Relaxed structures from a DFT study of Fe on In's site in ZnInGaO4 (R3m)

They can include metastable forms and reference structures, such as a clean host or a free molecule. Learned potentials proposed many of the starting structures, and made any amorphous part.

A periodic cell (FeGa9In8O36Zn9, charge +1, atomic moments summing to 2 μB), relaxed in r2SCAN with forces of up to 0.22 eV/Å left:
63
Lattice="-4.966 -8.6013 0 4.966 -8.6013 0 -1.6553 -4.7785 8.5883" pbc="T T T"
Zn -4.965 -8.603 0.008
Zn -0.009 -5.731 0.002
O 0.028 -15.246 0.514
O -1.643 -12.422 0.546
O -3.28 -9.576 0.532
O 0.004 -9.571 0.545
O 3.285 -9.605 0.514
O 1.679 -12.44 0.614
O -1.683 -6.68 0.566
O 1.663 -6.696 0.557
O -0.021 -3.805 0.565
O -0.007 -17.198 2.337
Ga 0.006 -15.315 2.504
Ga -1.645 -12.418 2.519
O 0.003 -11.469 2.518
Ga 0.001 -9.568 2.52
Ga -3.337 -9.54 2.5
Ga 3.335 -9.55 2.504
Ga -1.667 -6.691 2.542
Ga 1.667 -6.696 2.534
O 0.002 -5.734 2.519
Ga -0.004 -3.811 2.542
O -1.628 -14.345 2.551
O 1.632 -14.349 2.614
Ga 1.654 -12.423 2.562
O -3.308 -11.446 2.566
O 3.311 -11.44 2.61
O -1.672 -8.613 2.565
O 1.677 -8.62 2.554
O -1.445 -18.045 4.515
O 0.006 -15.529 4.515
O -3.295 -15.299 4.506
O -4.956 -12.42 4.514
O -1.657 -12.416 4.477
O 1.649 -12.419 4.504
O -0.008 -9.559 4.478
O -3.527 -9.432 4.505
O -1.652 -6.7 4.515
Fe -0.005 -17.198 5.539
In -1.628 -14.356 5.511
In 1.641 -14.358 5.523
In -0.005 -11.465 5.55
In -3.324 -11.445 5.525
In 3.324 -11.444 5.524
In -1.683 -8.6 5.527
In 1.688 -8.613 5.51
In 0.001 -5.734 5.587
O -4.969 -10.272 6.53
O -3.522 -7.761 6.532
O -1.438 -16.371 6.555
O -3.284 -13.375 6.602
O -0.009 -13.408 6.575
O -1.69 -10.491 6.594
O 1.675 -10.488 6.575
O 0.011 -7.67 6.601
O -1.667 -4.771 6.617
Zn 0.009 -19.073 8.522
Zn 1.623 -16.277 8.525
Zn -1.607 -16.276 8.569
Zn -3.303 -13.376 8.57
Zn 0.002 -13.391 8.555
Zn 1.664 -10.509 8.555
Zn 0 -7.655 8.569

A periodic cell (FeGa9In8O36Zn9, charge +1, atomic moments summing to 3.9 μB), relaxed in r2SCAN with forces of up to 0.16 eV/Å left:
63
Lattice="-4.966 -8.6013 0 4.966 -8.6013 0 -1.6553 -4.7785 8.5883" pbc="T T T"
Zn -4.942 -8.613 0.006
Zn -0.004 -5.734 0.001
O 0.033 -15.259 0.508
O -3.264 -9.584 0.536
O 3.301 -9.604 0.504
O -1.659 -12.448 0.553
O 1.66 -12.429 0.609
O 0.021 -9.543 0.555
O -1.693 -6.658 0.559
O 1.664 -6.698 0.563
O -0.049 -3.808 0.558
O 0.026 -17.215 2.353
Ga 0.014 -15.333 2.496
Ga -1.644 -12.443 2.518
O -3.307 -11.491 2.522
O -0.005 -11.466 2.502
Ga -3.286 -9.57 2.507
Ga 0.025 -9.558 2.519
Ga 3.359 -9.544 2.491
O -1.631 -8.593 2.525
Ga -1.666 -6.686 2.536
Ga 1.665 -6.695 2.541
O -0.003 -5.732 2.516
Ga -0.009 -3.814 2.537
O -1.616 -14.371 2.554
O 1.625 -14.348 2.619
Ga 1.647 -12.417 2.555
O 3.308 -11.429 2.617
O 1.711 -8.619 2.56
O -3.358 -9.529 4.447
O -1.433 -18.011 4.533
O -0.017 -15.541 4.525
O -3.325 -15.283 4.501
O -4.968 -12.407 4.514
O -1.636 -12.448 4.473
O 1.648 -12.415 4.494
O 0.034 -9.563 4.474
O -1.673 -6.699 4.516
In 1.637 -14.349 5.508
In -0.001 -11.469 5.549
In -3.296 -11.44 5.49
In 3.319 -11.447 5.517
In -1.672 -8.63 5.487
Fe -0.02 -17.192 5.561
In -1.669 -14.355 5.557
In 1.665 -8.576 5.561
In -0.011 -5.727 5.592
O -4.956 -10.246 6.533
O -3.553 -7.795 6.53
O -1.608 -16.273 6.614
O 0.003 -13.416 6.571
O -3.318 -13.331 6.61
O -1.668 -10.504 6.603
O 1.689 -10.495 6.571
O -0.049 -7.662 6.611
O -1.679 -4.767 6.615
Zn 0.002 -19.064 8.531
Zn 1.61 -16.276 8.533
Zn -1.653 -16.249 8.587
Zn -3.293 -13.36 8.58
Zn 0.014 -13.386 8.55
Zn 1.665 -10.522 8.554
Zn -0.01 -7.67 8.581

A periodic cell (FeGa9In8O36Zn9, charge +3), relaxed in r2SCAN with forces of up to 0.38 eV/Å left:
63
Lattice="-4.966 -8.6013 0 4.966 -8.6013 0 -1.6553 -4.7785 8.5883" pbc="T T T"
Zn -1.687 -8.55 0.05
Zn -0.008 -5.744 0.021
O -0.012 -15.248 0.299
Zn 0.035 -11.427 0.269
O -1.637 -12.417 0.526
O -3.33 -9.558 0.539
O 0.016 -9.498 0.544
O 0.006 -3.82 0.543
O 1.661 -12.451 0.598
O 3.296 -9.593 0.554
O 1.692 -6.681 0.563
O -1.715 -6.626 0.601
Ga -0.038 -15.271 2.15
O -0.005 -17.096 2.451
Ga -1.658 -12.407 2.503
O -3.309 -11.438 2.536
O 0.008 -11.447 2.457
Ga 3.362 -9.561 2.537
Ga -3.345 -9.522 2.487
Ga 0.002 -9.517 2.525
O -1.679 -8.597 2.514
Ga 1.686 -6.675 2.536
O 0.001 -5.754 2.54
Ga 0.009 -3.827 2.516
O -1.581 -14.342 2.601
Ga 1.649 -12.459 2.57
O 3.306 -11.485 2.568
Ga -1.699 -6.685 2.569
O 1.519 -14.41 2.668
O 1.703 -8.598 2.655
O -1.646 -12.352 4.445
O -1.4 -18.17 4.517
O -3.266 -15.236 4.531
O 1.616 -12.481 4.491
O -4.93 -12.421 4.501
O -0.022 -9.565 4.453
O -3.426 -9.449 4.493
O -1.703 -6.699 4.52
O -0.487 -15.82 5.032
In 1.73 -8.62 5.334
In 3.3 -11.5 5.461
In -3.314 -11.442 5.492
In 0.013 -11.444 5.536
Fe 0.199 -17.427 5.594
In 1.644 -14.39 5.615
In -1.78 -14.126 5.582
In -1.601 -8.61 5.583
In -0.019 -5.744 5.587
O -1.141 -16.214 6.36
O 1.694 -10.45 6.495
O -0.017 -13.417 6.56
O -1.695 -10.541 6.604
O -4.99 -10.312 6.565
O -3.387 -7.827 6.558
O 0.099 -7.674 6.574
O -1.684 -4.784 6.585
O -3.376 -13.293 6.665
Zn 1.601 -10.452 8.435
Zn -4.939 -10.459 8.504
Zn 0.004 -7.641 8.542
Zn -1.678 -4.829 8.532
Zn 0.028 -13.364 8.563
Zn -3.321 -7.683 8.571

A periodic cell (FeGa9In8O36Zn9, charge +3, atomic moments summing to 3.8 μB), relaxed in r2SCAN with forces of up to 0.22 eV/Å left:
63
Lattice="-4.966 -8.6013 0 4.966 -8.6013 0 -1.6553 -4.7785 8.5883" pbc="T T T"
Zn -0.001 -17.2 0.026
Zn 0.043 -11.494 0.022
Zn -0.01 -5.728 0.001
O 0.032 -15.237 0.485
O -1.652 -12.424 0.533
O -3.268 -9.581 0.517
O 0.002 -9.561 0.531
O 3.28 -9.612 0.486
O 1.666 -6.697 0.545
O 1.688 -12.445 0.603
O -1.684 -6.679 0.566
O -0.021 -3.803 0.566
O -0.004 -17.2 2.275
Ga 0.006 -15.314 2.496
O -1.621 -14.352 2.54
Ga -1.644 -12.42 2.527
O 0.008 -11.473 2.464
Ga 0.002 -9.569 2.527
Ga 3.333 -9.55 2.498
Ga -3.328 -9.545 2.504
O 1.685 -8.623 2.541
Ga 1.665 -6.695 2.542
O 0.001 -5.734 2.524
O 1.624 -14.353 2.614
Ga 1.655 -12.424 2.573
O -3.309 -11.445 2.573
O 3.31 -11.432 2.609
O -1.673 -8.613 2.571
Ga -1.667 -6.69 2.561
Ga -0.005 -3.812 2.56
O -1.419 -18.011 4.518
O -0.01 -15.573 4.518
O -3.284 -15.306 4.518
O -4.968 -12.403 4.539
O -1.635 -12.42 4.472
O 1.645 -12.417 4.507
O 0.006 -9.577 4.473
O -3.538 -9.424 4.507
O -1.673 -6.699 4.54
In -1.648 -14.341 5.514
In 1.647 -14.343 5.523
In -3.302 -11.455 5.5
In 3.313 -11.456 5.524
In -1.661 -8.615 5.503
In 1.664 -8.605 5.513
Fe -0.007 -17.197 5.567
In -0.005 -11.466 5.564
In 0.001 -5.734 5.599
O -4.958 -10.213 6.538
O -3.565 -7.8 6.54
O -1.404 -16.391 6.564
O -3.291 -13.362 6.606
O -0.006 -13.434 6.568
O -1.706 -10.483 6.593
O 1.698 -10.479 6.568
O -0.003 -7.67 6.605
O -1.669 -4.769 6.649
Zn -0.006 -13.384 8.545
Zn -4.947 -10.469 8.54
Zn 1.655 -10.504 8.546
Zn -3.339 -7.683 8.545
Zn -3.299 -13.363 8.562
Zn -0.007 -7.663 8.562

A periodic cell (FeGa9In8O36Zn9, charge -3), relaxed in r2SCAN with forces of up to 0.11 eV/Å left:
63
Lattice="-4.966 -8.6013 0 4.966 -8.6013 0 -1.6553 -4.7785 8.5883" pbc="T T T"
Zn -0.012 -17.205 0.032
Zn -0.019 -5.743 0.01
O -1.695 -6.696 0.549
O -0.032 -3.813 0.549
O 0.015 -15.259 0.554
O -1.651 -12.427 0.556
O 1.654 -12.436 0.591
O -3.299 -9.583 0.556
O -0.01 -9.59 0.555
O 3.282 -9.602 0.554
O 1.655 -6.707 0.554
O -0.014 -17.202 2.369
O -1.659 -14.344 2.521
Ga -1.662 -12.429 2.535
Ga 1.649 -12.429 2.549
O -3.323 -11.473 2.518
O -0.009 -11.478 2.533
Ga -0.011 -9.572 2.534
O -1.668 -8.609 2.517
O 1.649 -8.615 2.518
Ga -1.674 -6.695 2.529
Ga 1.646 -6.699 2.534
O -0.013 -5.74 2.464
Ga -0.018 -3.824 2.529
Ga -0.003 -15.308 2.566
O 1.641 -14.341 2.567
O 3.3 -11.466 2.565
Ga -3.338 -9.553 2.562
Ga 3.317 -9.558 2.566
O -1.567 -18.098 4.499
O -0.015 -15.411 4.501
O -3.34 -15.287 4.478
O -4.971 -12.454 4.482
O -1.672 -12.431 4.486
O 1.646 -12.428 4.499
O -0.012 -9.556 4.486
O -3.423 -9.503 4.491
O -1.64 -6.688 4.482
Fe -0.01 -17.207 5.534
In -1.644 -14.382 5.553
In 1.627 -14.382 5.554
In -0.014 -11.471 5.569
In -3.343 -11.429 5.551
In 3.326 -11.432 5.553
In -1.715 -8.609 5.552
In 1.693 -8.605 5.552
In -0.013 -5.736 5.61
O -1.569 -16.308 6.568
O -3.305 -13.374 6.618
O -0.014 -13.389 6.618
O -1.67 -10.515 6.629
O 1.646 -10.512 6.618
O -4.975 -10.404 6.557
O -3.419 -7.707 6.557
O -0.011 -7.67 6.618
O -1.677 -4.773 6.64
Zn -0.013 -19.085 8.498
Zn -1.634 -16.281 8.514
Zn 1.612 -16.264 8.499
Zn -3.319 -13.397 8.58
Zn -0.007 -13.408 8.584
Zn 1.66 -10.521 8.582
Zn -0.009 -7.662 8.58

A periodic cell (FeGa9In8O36Zn9, charge -3, atomic moments summing to 3.9 μB), relaxed in r2SCAN with forces of up to 0.14 eV/Å left:
63
Lattice="-4.966 -8.6013 0 4.966 -8.6013 0 -1.6553 -4.7785 8.5883" pbc="T T T"
Zn -4.963 -8.606 0.022
O -3.287 -9.572 0.547
O 0.002 -9.568 0.55
O -1.666 -6.684 0.544
O 1.662 -6.694 0.545
O -0.004 -3.817 0.545
O 0.016 -15.276 0.553
O -1.645 -12.427 0.551
O 1.655 -12.425 0.57
O 3.3 -9.578 0.557
O 0.005 -17.211 2.416
O -1.651 -14.341 2.495
O 1.651 -14.338 2.527
Ga -1.65 -12.428 2.525
Ga 1.656 -12.428 2.535
O -3.309 -11.477 2.493
O 0.001 -11.468 2.522
O 3.31 -11.472 2.524
Ga -3.307 -9.557 2.547
Ga 0.002 -9.558 2.526
O -1.647 -8.591 2.488
O 1.653 -8.596 2.492
Ga -1.659 -6.682 2.523
Ga 1.655 -6.687 2.525
O -0.001 -5.73 2.468
Ga -0.003 -3.819 2.522
Ga 0.004 -15.307 2.554
Ga 3.316 -9.557 2.554
O -1.648 -18.13 4.472
O -0.009 -15.354 4.482
O -3.33 -15.273 4.468
O -4.963 -12.433 4.475
O -1.658 -12.436 4.477
O 1.664 -12.435 4.49
O 0.002 -9.552 4.477
O -3.303 -9.55 4.462
O -1.637 -6.676 4.473
In -3.325 -11.431 5.543
In 3.335 -11.428 5.55
In -1.687 -8.602 5.549
Fe -0.002 -17.208 5.558
In -1.64 -14.372 5.555
In 1.638 -14.379 5.56
In 0.003 -11.473 5.551
In 1.685 -8.597 5.551
In -0.003 -5.725 5.584
O -1.659 -16.255 6.601
O -3.301 -13.362 6.611
O -0.001 -13.383 6.615
O -1.646 -10.522 6.618
O 1.653 -10.516 6.615
O -4.955 -10.443 6.589
O -3.318 -7.672 6.601
O -0.002 -7.653 6.61
O -1.665 -4.764 6.63
Zn -0.003 -19.099 8.536
Zn -1.645 -16.254 8.537
Zn 1.644 -16.253 8.539
Zn -3.298 -19.119 8.579
Zn -3.304 -13.378 8.575
Zn 0.006 -13.391 8.581
Zn -1.654 -10.513 8.582
Zn 0.005 -7.653 8.574

A periodic cell (FeGa9In8O36Zn9, atomic moments summing to 4.8 μB), relaxed in r2SCAN:
63
Lattice="-4.966 -8.6013 0 4.966 -8.6013 0 -1.6553 -4.7785 8.5883" pbc="T T T"
Zn -4.964 -8.603 0.02
O 0.014 -15.265 0.542
O -1.649 -12.424 0.549
O -3.285 -9.572 0.546
O 3.294 -9.584 0.544
O 1.664 -12.427 0.581
O 0.001 -9.564 0.551
O -1.667 -6.686 0.556
O 1.66 -6.695 0.551
O -0.012 -3.815 0.557
O 0.004 -17.205 2.395
Ga 0.005 -15.308 2.534
O -1.645 -14.342 2.52
Ga -1.649 -12.425 2.52
Ga 1.658 -12.425 2.538
O -3.307 -11.468 2.524
O 0.003 -11.47 2.514
Ga -3.317 -9.552 2.529
Ga 0.004 -9.561 2.52
Ga 3.328 -9.552 2.534
O -1.654 -8.602 2.529
O 1.666 -8.606 2.523
Ga -1.659 -6.689 2.529
Ga 1.66 -6.692 2.526
O 0.002 -5.733 2.503
Ga -0.002 -3.817 2.53
O 1.651 -14.341 2.551
O 3.313 -11.46 2.559
O -1.557 -18.097 4.491
O -0.002 -15.407 4.489
O -3.311 -15.29 4.486
O -4.961 -12.427 4.494
O -1.653 -12.426 4.475
O 1.656 -12.426 4.49
O 0.003 -9.559 4.475
O -3.398 -9.507 4.48
O -1.652 -6.689 4.492
In -1.639 -14.359 5.53
In 1.641 -14.359 5.538
In -0.002 -11.467 5.547
In -3.319 -11.441 5.529
In 3.325 -11.444 5.534
In -1.681 -8.606 5.525
In 1.682 -8.602 5.531
Fe -0.003 -17.204 5.578
In -0.002 -5.733 5.574
O -1.562 -16.299 6.582
O -3.299 -13.369 6.602
O -0.005 -13.391 6.595
O -1.667 -10.505 6.603
O 1.664 -10.503 6.594
O -4.961 -10.387 6.575
O -3.41 -7.708 6.573
O -0.002 -7.659 6.603
O -1.666 -4.77 6.623
Zn 0.001 -19.096 8.546
Zn 1.641 -16.257 8.541
Zn -1.639 -16.258 8.555
Zn -3.305 -13.379 8.569
Zn 0.003 -13.39 8.569
Zn -1.657 -10.511 8.582
Zn 1.664 -10.514 8.57
Zn 0 -7.653 8.571

A periodic cell (FeGa9In8O36Zn9, charge +2, atomic moments summing to 2.9 μB), relaxed in r2SCAN with forces of up to 0.25 eV/Å left:
63
Lattice="-4.966 -8.6013 0 4.966 -8.6013 0 -1.6553 -4.7785 8.5883" pbc="T T T"
Zn 0.045 -11.495 0.01
Zn -4.961 -8.604 0.001
Zn -0.006 -5.732 0.01
O 0.03 -15.241 0.49
O -1.648 -12.426 0.542
O -3.276 -9.578 0.521
O 0.006 -9.563 0.541
O 3.282 -9.609 0.492
O 1.684 -12.443 0.614
O -1.684 -6.678 0.574
O 1.667 -6.698 0.555
O -0.022 -3.806 0.573
O -0.007 -17.198 2.318
Ga 0.006 -15.319 2.467
Ga -1.644 -12.42 2.515
O 0.005 -11.47 2.498
Ga 0.002 -9.568 2.515
Ga -3.335 -9.541 2.476
Ga 3.338 -9.547 2.47
Ga 1.667 -6.696 2.534
O 0.001 -5.734 2.541
Ga -0.003 -3.808 2.55
O -1.619 -14.353 2.565
O 1.621 -14.354 2.634
Ga 1.653 -12.422 2.564
O -3.307 -11.441 2.585
O 3.31 -11.429 2.628
O -1.676 -8.615 2.582
O 1.688 -8.623 2.567
Ga -1.67 -6.693 2.551
O -1.415 -18.01 4.521
O -0.009 -15.577 4.522
O -3.289 -15.304 4.517
O -4.961 -12.401 4.532
O -1.641 -12.421 4.471
O 1.641 -12.415 4.502
O 0.002 -9.571 4.472
O -3.54 -9.423 4.51
O -1.67 -6.705 4.533
In -1.65 -14.341 5.513
In 1.65 -14.342 5.518
In -3.301 -11.455 5.504
In 3.312 -11.458 5.518
In -1.661 -8.614 5.508
In 1.662 -8.604 5.511
Fe -0.005 -17.198 5.554
In -0.008 -11.463 5.552
In -0.001 -5.732 5.6
O -4.957 -10.221 6.535
O -3.555 -7.796 6.538
O -1.416 -16.385 6.558
O -3.29 -13.362 6.601
O -0.006 -13.431 6.558
O -1.704 -10.484 6.592
O 1.695 -10.48 6.558
O -0.002 -7.67 6.601
O -1.671 -4.767 6.615
Zn 0.016 -19.074 8.541
Zn 1.627 -16.282 8.545
Zn -0.001 -13.389 8.545
Zn 1.661 -10.508 8.545
Zn -3.301 -13.371 8.568
Zn -0.002 -7.658 8.567

A periodic cell (FeGa9In8O36Zn9, net moment 5 μB), relaxed in HSE06 with forces of up to 0.19 eV/Å left:
63
Lattice="-4.966 -8.6013 0 4.966 -8.6013 0 -1.6553 -4.7785 8.5883" pbc="T T T"
Zn -0.001 -17.202 0.01
O 0.012 -15.268 0.547
O 3.295 -9.581 0.546
O -1.65 -12.423 0.555
O 1.663 -12.428 0.582
O -3.292 -9.568 0.552
O 0.001 -9.563 0.556
O -1.668 -6.686 0.557
O 1.657 -6.692 0.555
O -0.011 -3.814 0.557
O 0.002 -17.204 2.412
Ga 0.007 -15.303 2.533
O -1.646 -14.341 2.53
Ga -1.649 -12.425 2.523
Ga 1.659 -12.425 2.534
O -3.308 -11.468 2.532
O 0.004 -11.47 2.522
Ga -3.316 -9.553 2.53
Ga 0.004 -9.562 2.523
Ga 3.324 -9.556 2.532
O -1.653 -8.603 2.536
O 1.666 -8.606 2.532
Ga -1.657 -6.69 2.526
Ga 1.661 -6.693 2.527
O 0.004 -5.735 2.514
Ga 0 -3.82 2.526
O 1.655 -14.342 2.553
O 3.317 -11.463 2.559
O -1.561 -18.101 4.49
O -0.002 -15.401 4.49
O -3.308 -15.294 4.488
O -4.963 -12.425 4.491
O -1.653 -12.427 4.478
O 1.659 -12.428 4.486
O 0.004 -9.557 4.478
O -3.395 -9.51 4.483
O -1.652 -6.69 4.491
In -1.641 -14.358 5.537
In 1.643 -14.357 5.541
In 0.002 -11.469 5.545
In -3.319 -11.446 5.534
In 3.322 -11.446 5.539
In -1.679 -8.605 5.532
In 1.682 -8.604 5.538
Fe -0.003 -17.203 5.57
In 0 -5.732 5.577
O -1.563 -16.299 6.573
O -3.3 -13.371 6.594
O -0.003 -13.39 6.586
O -1.664 -10.506 6.589
O 1.664 -10.504 6.586
O -4.962 -10.394 6.561
O -3.408 -7.705 6.56
O -0.001 -7.657 6.593
O -1.665 -4.771 6.605
Zn -0.001 -19.095 8.542
Zn 1.639 -16.256 8.538
Zn -1.639 -16.257 8.556
Zn -3.308 -13.379 8.569
Zn 0.002 -13.388 8.568
Zn -1.661 -10.51 8.577
Zn 1.663 -10.512 8.57
Zn 0 -7.648 8.57

A periodic cell (FeGa9In8O36Zn9, charge +3), relaxed in HSE06 with forces of up to 0.23 eV/Å left:
63
Lattice="-4.966 -8.6013 0 4.966 -8.6013 0 -1.6553 -4.7785 8.5883" pbc="T T T"
Zn -1.684 -8.562 0.039
Zn -0.004 -5.736 0.011
O 0.003 -15.244 0.301
Zn 0.036 -11.44 0.295
O -1.645 -12.418 0.538
O -3.33 -9.558 0.542
O 1.667 -12.453 0.613
O 3.3 -9.587 0.551
O 0.016 -9.51 0.558
O 1.695 -6.684 0.569
O -1.688 -6.646 0.612
O -0.001 -3.816 0.557
Ga -0.028 -15.267 2.146
O -0.006 -17.092 2.458
Ga -1.662 -12.405 2.509
O 0.009 -11.452 2.47
Ga 3.362 -9.553 2.537
Ga -3.349 -9.522 2.484
Ga -0.002 -9.522 2.534
O -1.685 -8.604 2.532
Ga 1.689 -6.675 2.534
Ga 0.004 -3.82 2.528
O -1.575 -14.344 2.604
Ga 1.654 -12.454 2.586
O 3.306 -11.471 2.585
O -3.312 -11.434 2.552
Ga -1.687 -6.692 2.574
O 0.009 -5.747 2.563
O 1.532 -14.406 2.66
O 1.702 -8.598 2.652
O -1.642 -12.346 4.448
O -1.406 -18.161 4.536
O -3.259 -15.239 4.537
O 1.617 -12.479 4.505
O -4.942 -12.412 4.519
O -0.026 -9.563 4.456
O -3.46 -9.455 4.505
O -1.705 -6.696 4.528
O -0.474 -15.82 5.046
In 1.698 -8.618 5.332
In 3.297 -11.496 5.468
In -3.302 -11.435 5.485
In 0.014 -11.442 5.538
Fe 0.15 -17.442 5.581
In 1.657 -14.379 5.619
In -1.776 -14.115 5.556
In -1.629 -8.611 5.565
In -0.016 -5.739 5.564
O -1.164 -16.251 6.281
O -0.022 -13.427 6.543
O 1.696 -10.447 6.486
O -3.434 -7.846 6.518
O -3.365 -13.297 6.643
O -1.675 -10.53 6.588
O -4.923 -10.298 6.552
O 0.075 -7.668 6.555
O -1.678 -4.781 6.577
Zn 1.603 -10.453 8.436
Zn -4.908 -10.464 8.528
Zn -0.006 -7.64 8.535
Zn -1.668 -4.825 8.524
Zn 0.023 -13.369 8.559
Zn -3.327 -7.681 8.564

A periodic cell (FeGa9In8O36Zn9, charge +1, net moment 2 μB), relaxed in HSE06 with forces of up to 0.12 eV/Å left:
63
Lattice="-4.966 -8.6013 0 4.966 -8.6013 0 -1.6553 -4.7785 8.5883" pbc="T T T"
Zn -0.009 -5.729 -0.001
O 0.024 -15.25 0.518
O -3.289 -9.57 0.54
O 3.287 -9.598 0.52
O -1.644 -12.421 0.553
O 1.674 -12.436 0.614
O 0.002 -9.569 0.554
O -1.681 -6.68 0.566
O 1.662 -6.695 0.563
O -0.019 -3.806 0.567
O -0.006 -17.199 2.355
Ga 0.006 -15.318 2.502
Ga -1.644 -12.42 2.522
O 0.005 -11.471 2.522
Ga 0.001 -9.568 2.524
Ga -3.337 -9.542 2.505
Ga 3.336 -9.549 2.504
Ga -1.666 -6.693 2.54
Ga 1.667 -6.696 2.536
O 0.003 -5.735 2.532
Ga -0.002 -3.811 2.54
O 1.633 -14.354 2.61
O -1.627 -14.348 2.563
Ga 1.657 -12.426 2.556
O -3.306 -11.446 2.568
O 3.315 -11.441 2.606
O -1.673 -8.615 2.566
O 1.679 -8.619 2.564
O -1.453 -18.034 4.522
O -0.006 -15.535 4.525
O -3.294 -15.299 4.51
O -4.958 -12.414 4.515
O -1.653 -12.424 4.481
O 1.656 -12.426 4.499
O -0.002 -9.559 4.482
O -3.52 -9.434 4.521
O -1.657 -6.699 4.514
Fe -0.003 -17.201 5.53
In -1.638 -14.359 5.52
In 1.642 -14.364 5.525
In -0.001 -11.468 5.54
In -3.317 -11.443 5.518
In 3.325 -11.44 5.522
In -1.682 -8.605 5.522
In 1.686 -8.606 5.518
In -0.001 -5.732 5.584
O -1.439 -16.371 6.532
O -4.957 -10.27 6.521
O -3.51 -7.77 6.526
O -3.291 -13.369 6.594
O -0.006 -13.41 6.565
O -1.684 -10.496 6.58
O 1.677 -10.493 6.566
O 0.003 -7.665 6.593
O -1.67 -4.767 6.599
Zn 0.005 -19.07 8.525
Zn 1.62 -16.273 8.528
Zn -1.611 -16.272 8.563
Zn -3.307 -13.377 8.57
Zn -0.001 -13.39 8.555
Zn 3.308 -13.378 8.587
Zn 1.663 -10.507 8.556
Zn 0 -7.65 8.569

A periodic cell (FeGa9In8O36Zn9, charge +2, net moment 3 μB), relaxed in DD-RSH-CAM with forces of up to 0.14 eV/Å left:
63
Lattice="-4.966 -8.6013 0 4.966 -8.6013 0 -1.6553 -4.7785 8.5883" pbc="T T T"
Zn 0.02 -11.466 0.165
Zn 3.293 -11.466 0.197
O 0.005 -15.27 0.541
O -3.304 -9.552 0.538
O 1.661 -12.478 0.629
O -1.67 -12.43 0.564
O 0.01 -9.524 0.553
O 3.297 -9.536 0.573
O -1.679 -6.675 0.579
O 1.675 -6.671 0.571
O 0.002 -3.823 0.576
O 0.003 -11.457 2.444
O 0.011 -17.179 2.505
Ga 0.003 -15.303 2.477
Ga -1.658 -12.396 2.507
O -3.314 -11.45 2.527
O 3.319 -11.457 2.506
Ga -3.312 -9.549 2.486
Ga 0.009 -9.543 2.493
Ga 3.323 -9.535 2.531
Ga -1.666 -6.694 2.523
Ga 1.671 -6.685 2.52
O -1.616 -14.333 2.62
Ga 1.649 -12.431 2.555
O -1.656 -8.604 2.556
O 1.667 -8.587 2.564
O 0.007 -5.751 2.552
Ga 0.014 -3.828 2.553
O 1.62 -14.361 2.657
O 0.018 -9.595 4.433
O -1.573 -18.115 4.476
O -3.254 -15.305 4.527
O -4.963 -12.431 4.497
O 1.645 -12.371 4.473
O -1.638 -12.333 4.45
O -3.38 -9.497 4.487
O -1.681 -6.71 4.514
O -0.026 -15.457 4.668
Fe 0.004 -17.353 5.386
In 1.651 -14.279 5.427
In -1.639 -14.218 5.376
In -1.609 -8.636 5.396
In 1.635 -8.627 5.442
In 3.321 -11.469 5.537
In -3.317 -11.444 5.531
In 0.004 -11.439 5.573
In 0.002 -5.739 5.568
O -0.003 -13.39 6.542
O -4.972 -10.419 6.524
O -0.009 -7.673 6.541
O -3.266 -13.377 6.553
O -1.677 -10.453 6.571
O 1.681 -10.475 6.554
O -1.692 -4.789 6.569
O -1.509 -16.538 6.7
O -3.495 -7.787 6.668
Zn 0.007 -13.356 8.548
Zn -4.966 -10.501 8.514
Zn 1.662 -10.496 8.542
Zn -0.012 -7.651 8.545
Zn -3.309 -13.364 8.552
Zn 3.304 -13.375 8.563
Zn -1.662 -10.5 8.586

A periodic cell (FeGa9In8O36Zn9, charge +1, net moment 4 μB), relaxed in DD-RSH-CAM with forces of up to 0.20 eV/Å left:
63
Lattice="-4.966 -8.6013 0 4.966 -8.6013 0 -1.6553 -4.7785 8.5883" pbc="T T T"
Zn 1.619 -14.317 0.201
O -1.65 -12.427 0.549
O 3.309 -9.583 0.541
O -0.022 -15.302 0.564
O 1.663 -12.404 0.593
O -3.299 -9.561 0.569
O 0.007 -9.542 0.576
O -1.673 -6.68 0.561
O 1.641 -6.706 0.575
O -0.013 -3.819 0.571
O -0.01 -17.217 2.475
Ga -0.021 -15.315 2.537
O -1.653 -14.346 2.512
O 1.642 -14.345 2.494
Ga -1.641 -12.432 2.497
Ga 1.643 -12.411 2.535
O -0.001 -11.461 2.504
Ga -3.312 -9.552 2.529
Ga 0.014 -9.557 2.536
Ga 3.339 -9.571 2.495
O -1.65 -8.6 2.535
Ga -1.65 -6.696 2.55
Ga 1.663 -6.703 2.538
O 0.001 -5.737 2.529
Ga -0.001 -3.823 2.521
O -3.303 -11.472 2.55
O 3.31 -11.457 2.585
O 1.707 -8.63 2.577
O -1.621 -12.45 4.449
O 0.003 -15.376 4.478
O -3.301 -15.3 4.494
O 1.623 -12.455 4.465
O -4.967 -12.408 4.496
O 0.015 -9.56 4.489
O -3.389 -9.514 4.492
O -1.667 -6.682 4.495
O -1.48 -18.155 4.606
In -3.264 -11.48 5.39
In 3.259 -11.518 5.448
Fe 0.028 -17.093 5.484
In 1.644 -14.356 5.546
In -1.651 -14.347 5.541
In -0.012 -11.468 5.538
In -1.668 -8.602 5.519
In 1.696 -8.604 5.551
In 0.007 -5.74 5.553
O -3.405 -7.696 6.54
O -1.556 -16.269 6.559
O 0 -13.386 6.572
O -3.312 -13.338 6.566
O -1.703 -10.517 6.561
O 1.672 -10.531 6.566
O -4.964 -10.316 6.614
O 0 -7.654 6.585
O -1.66 -4.759 6.577
Zn -3.323 -7.66 8.531
Zn -1.641 -16.234 8.558
Zn -3.307 -13.374 8.567
Zn 0.004 -13.389 8.562
Zn -1.665 -10.515 8.571
Zn 1.64 -10.522 8.571
Zn -0.002 -7.645 8.574
Zn -1.651 -4.79 8.576
